DFT results

## CoNiSi4 (space group R-3m, #166), substitutional As on the Si site (4-fold site), substituted fraction x = 1/16
PET-OMAD-S (machine-learned potential) results
ΔE_sub: 1.02 eV

## FeSe(10-10) (space group P63/mmc, #194), 6.4 Å slab
PBEsol results
net magnetization: 0.91 μ_B/atom

## β-Lu2Si2O7(110), 15.9 Å slab
r2SCAN results
electron affinity χ: 2.22 eV

## AuCuSn2 (space group R3)
PET-MAD-S 1.6 (machine-learned potential) results
heat of formation: -0.05 eV per atom

## Zn2SSe (space group P63mc, #186)
PBEsol results
theoretical minimum direct band gap: 1.433 eV

## zinc-blende InP
PBE results
atomic volume: 26.5 Å3/atom
observed: volume 25.27 Å³/atom (diffraction)

## Ta3Ge2Si4(001) (space group C2, #5), 20.0 Å slab
r2SCAN+rVV10 results
remark: doubtful: it includes the strain energy of another functional's geometry
surface energy σ: 2.43 J m-2

## VSnSe4 (space group P2/m, #10)
optB88-vdW results
near-Fermi-level density of states (DOS, window half-width ≈ 0.2 eV): 0.572 states/eV per atom
spin polarisation near the Fermi level: 42.16 %
maximum site-projected spin moment: 0.823 μB

## bcc Nb
SCAN results
theoretical bandgap energy: 0.00 eV
observed: band gap 0 eV (a metal, no gap)

## ZnCd3Te4 (space group P-43m, #215), neutral H interstitial, 32-atom supercell
LDA results
maximum host-atom displacement Δr_max: 0.560 Å

## Zn2InAl3O8 (space group P1, #1), neutral vacancy on the Al sublattice (site 1 of 3), vs. pure elements, 28 atoms/cell
LDA results
remark: doubtful: it includes the strain energy of another functional's geometry
formation enthalpy: 11.89 eV

## PbSnSSe(11-20) (space group R3m, #160), 6.4 Å slab
PBE results
average nearest-neighbor distance: 2.652 Å
film thickness (nucleus to nucleus): 4.182 Å
shortest interatomic contact: 2.537 Å